- AuTaO4 [P21/m]: the RPA on the rivals' mixture (on r²SCAN's orbitals) energy above the rivals' mixture by the RPA -23 meV per atom
- FeSbO4 [P21/c]: r²SCAN+U spin polarisation of a current along its best direction 0.00 %, largest altermagnetic splitting 0.00 eV, mean altermagnetic splitting 0.000 eV, lead of the best altermagnetic order over the best other -3.8 meV per magnetic atom
- Cu4CrSe5 [R-3m]: r²SCAN+rVV10 computed band gap 0.0 eV
- CoS [F-43m]: r²SCAN+rVV10 density 4.34 g/cm³, cohesive energy 4.53 eV/atom [measured: CoS (P63/mmc): density = 5.95 g/cm³, cohesive energy = 4.1 eV per atom]
- SnSb2O7 [C2/c]: r²SCAN+rVV10 density 6.79 g/cm³, energy above competing phases 2 meV/atom, cohesive energy 4.53 eV/atom
- BaPb2MgCd4O8 [I4/mmm], (114) face: DFT (r2SCAN) surface energy 0.4 J/m²
- FeAlB [Cmcm]: DFT (r2SCAN) largest atomic moment 1.54 μB, magnetisation 0.57 T, size of the spin polarisation at Fermi level 20 %, lead of parallel spins over the best other order 33 meV per magnetic atom
- HgGeSb2 [I-42d], (112) face: r²SCAN+rVV10 surface energy 0.5 J/m²
- PbCrO4 [I41/amd]: r²SCAN+rVV10 volume 15 Å³ per atom [measured: PbCrO4 (P21/c): volume = 14.67 Å³/atom (diffraction)]
- MgSb2S4 [Pbam]: r²SCAN+rVV10 energy of formation -0.7 eV per atom
- SiNF [Pca21], treated as non-magnetic: r²SCAN+rVV10 computed band gap 6.2 eV
- Mn2ZrO6 [P42/mnm]: DFT (r2SCAN) bulk modulus 231 GPa
- MgZnScAlSe5 [R3m]: optB86b-vdW net moment 0.0 μB per atom
- FeVO3 [Pna21]: r²SCAN+U shear modulus 61 GPa, Young's modulus 166 GPa
- Hf2Si3Bi2 [Cmcm]: r²SCAN+rVV10 density 9.47 g/cm³, energy above competing phases 149 meV/atom, cohesive energy 5.06 eV/atom, states at Fermi level 0.37 per eV per atom
- LuCoC [P21/c], (101) surface, no spin: DFT (r2SCAN) surface energy 1.6 J/m²
- Zr12MnAu3 [Fm-3]: DFT (PBEsol) net moment 0.0 μB per atom
- MnP-type RhSb: DFT (r2SCAN) volume 19 Å³ per atom [measured: volume = 18.23 Å³/atom (diffraction)]
- LiZn2GaSe4 [I-42m]: the Wannier-Mott model (on r²SCAN's masses and permittivity) (remark: by the Wannier-Mott model) computed binding energy of the exciton that the optical gap counts 0.05 eV
- Co2RhGa4 [I4/mmm]: DFT (r2SCAN) volume 14 Å³ per atom
- K4CdSbP [R3m], (11-20) face: DFT (r2SCAN) surface energy 0.3 J/m²
- ordered Cs1.5Rb0.5PbSn [C2]: r²SCAN+rVV10 computed least direct gap 1.15 eV
- CoPdGa3 [P3m1]: DFT (r2SCAN) energy of formation -0.3 eV per atom
- Nd2MnTiO6 [P21/c]: hybrid DFT (HSE06) (remark: 4f levels left out) computed least direct gap 3.02 eV